When tetragonal LiCuH (P4/mmm) is calculated with DFT (PBEsol), the resistivity times mean free path, ρλ (mean over directions) is 9.060 10⁻¹⁶ Ω m², the resistivity times mean free path, ρλ (in the basal plane) is 8.149 10⁻¹⁶ Ω m², the resistivity times mean free path, ρλ (along c) is 11.67 10⁻¹⁶ Ω m², the Poisson's ratio (Hill average) is 0.294, the longitudinal speed of sound in a polycrystal is 5.144 km/s and the transverse speed of sound in a polycrystal is 2.778 km/s. We ran r2SCAN meta-GGA on TaCo2Al (Fm-3m) (-1.5% uniaxial strain along [110]) and found that its density is 10.50 g/cm³, its mean distance to the nearest neighbour is 2.543 Å, its shortest distance from Co to its first shell of neighbours is 2.542 Å, its longest distance from Co to its first shell of neighbours is 2.574 Å and its mean transverse strain is 0.401 %. When rhombohedral SrPdH2 (R-3m) (keeping the BaPdH2 lattice) is calculated with BEEF-vdW (remark: without LO-TO splitting), the highest zone-center phonon is 1687 cm-1. We ran DFT-LDA on monoclinic Ba2CdB2O6 (C2/m) (uniaxial strain ∥ [010]: +1%) and found that its energy relative to the unstrained cell is 0.712 meV/atom and its uniaxial stress, positive in tension is 1.751 GPa. We ran r2SCAN meta-GGA on monoclinic Ba2BiTaO6 (remark: without LO-TO splitting) and found that its highest zone-center phonon is 774 cm-1. When rhombohedral Na2LiAg3C6 (R32) (uniaxial strain ∥ [11-20]: +2.25%) is calculated with TASK, the calculated smallest direct gap is 3.372 eV. We ran sX-LDA on hexagonal MgHf2C (P63/mmc) and found that its density of states within about 0.2 eV of the Fermi level is 0.540 states/eV per atom. We ran r2SCAN meta-GGA on rhombohedral ordered In0.8Ga0.2As0.4Sb0.6 (R3m) and found that its lattice constant a is 4.453 Å, its lattice constant c is 54.57 Å, its density is 5.550 g/cm³ and its mean distance to the nearest neighbour is 2.686 Å. We ran HSE06 hybrid DFT on tetragonal CdSiN2 (I-42d) (-1.5% (001) biaxial strain) and found that its calculated band gap is 3.07 eV. We ran MACE-MPA-0 (machine-learned potential) on Y3LuB4 (Cm) (-0.8% biaxial strain in the (001) plane) and found that its energy relative to the unstrained cell is 1.532 meV/atom and its mean in-plane stress, positive in tension is -1.677 GPa. In experiments on unstrained LiO (P63/mmc), the highest zone-centre phonon is 790 cm⁻¹ (powder, Raman). When hexagonal LiO (P63/mmc) (+1.6% (0001) biaxial strain) is calculated with DFT (PBEsol) (remark: without LO-TO splitting), the highest zone-center phonon is 827 cm-1. When hexagonal LiBa2CuP2 (P-6m2) is calculated with DFT (PBEsol), the volume is 23.4 Å³/atom. We ran r2SCAN meta-GGA on trigonal BaSi2 (P-3m1) and found that its resistivity from phonons at 300 K (in the basal plane) is 27.68 μΩ cm, its resistivity from phonons at 300 K (along c) is 48.34 μΩ cm, its electron-phonon coupling constant λ is 0.348 and its electrons' mean free path at 300 K is 9.123 nm. When tetragonal Sn2PbSi5 (P-42m) (ε = -2.25% along [001], all other strain components zero) is calculated with DFT (PBEsol), the density of states within about 0.2 eV of the Fermi level is 0.027 states/eV per atom, the energy relative to the unstrained cell is 4.122 meV/atom and the uniaxial stress, positive in tension is -2.316 GPa. When orthorhombic F (Cmce) is calculated with rVV10 (remark: doubtful: it relaxed to a cell whose proportions differ from the given one's by over 8%; without LO-TO splitting), the highest zone-center phonon is 875 cm-1. When trigonal Ga2B4As3N3 (P3m1) is calculated with WC, the density of states within about 0.4 eV of the Fermi level is 0.145 states/eV per atom. When trigonal W2CrSe4Te2 (P3m1) (uniaxial strain ∥ [0001]: -3.6%) is calculated with LDA+U (remark: not the ground state; doubtful), the volume is 20.7 Å³/atom. We ran DFT (PBEsol) on rhombohedral ordered Cd0.8Mg0.2Se0.4Te0.6 (R3m) and found that its elastic constant C33 is 70.69 GPa, its elastic constant C44 is 12.12 GPa, its Poisson's ratio (Hill average) is 0.355, its longitudinal speed of sound in a polycrystal is 3.408 km/s, its transverse speed of sound in a polycrystal is 1.618 km/s and its elastic Debye temperature is 171.7 K. We ran DFT (PBEsol) on rhombohedral RbPtF6 (R-3) (keeping the KPtF6 lattice) and found that its density of states within about 0.2 eV of the Fermi level is 1.342 states/eV per atom. When tetragonal SiCl4 (I-42m) (keeping the SiBr4 lattice) is calculated with DFT-LDA (remark: without LO-TO splitting), the highest zone-center phonon is 589 cm-1. We ran PBEsol0 on orthorhombic ordered Sn0.25Si0.75O2 (Cmmm) (keeping the GeSi3O8 lattice) and found that its calculated band gap is 7.41 eV. We ran DFT (PBEsol) on tetragonal ordered Mg0.5Cd0.25Zn0.25O (P-4m2) (uniaxial strain ∥ [001]: +1%) (remark: doubtful) and found that its mean electronic relative permittivity is 4.196 and its long-wavelength refractive index (mean over directions) is 2.049. We ran r2SCAN meta-GGA on tetragonal Ru4Al3Ge (P4/mmm) and found that its bulk modulus is 225 GPa. We ran r2SCAN+rVV10 on monoclinic Cs2PbBr4 (C2/m) ((010) in-plane biaxial strain of +2%, no out-of-plane cell relaxation) and found that its energy relative to the unstrained cell is 3.908 meV/atom and its mean in-plane stress, positive in tension is 0.766 GPa. We ran r2SCAN+rVV10 on hexagonal TiWS2Te2 (P-6m2) and found that its largest spin moment on one atom is 0.117 μB. When rhombohedral SrVF6 (R-3m) (+1% (11-20) biaxial strain) is calculated with r2SCAN meta-GGA (remark: doubtful: the cells may differ in a second way, such as a distortion that only some of them made, so their differences needn't come from the stated change; without LO-TO splitting), the highest zone-center phonon is 634 cm-1. We ran r2SCAN meta-GGA on Mg2Pd2Al (C2/m) and found that its density of states within about 0.4 eV of the Fermi level is 0.340 states/eV per atom. When triclinic Ge4RuP4 (P1) is calculated with SG4, the volume is 17.7 Å³/atom. When monoclinic La2Ni2Zn (C2/m) is calculated with r2SCAN meta-GGA, the volume is 20.3 Å³/atom. When PbZn4SSe4 (R3m) is calculated with r2SCAN+rVV10, the volume is 24.2 Å³/atom. When Al3Ga2N4P (Imm2) is calculated with r2SCAN meta-GGA, the electron effective mass is 0.38 m_e. When In2TiF6 (C2/m) (+4.5% shear strain between [001] and [010]) is calculated with HSE06 hybrid DFT, the calculated smallest direct gap is 2.429 eV.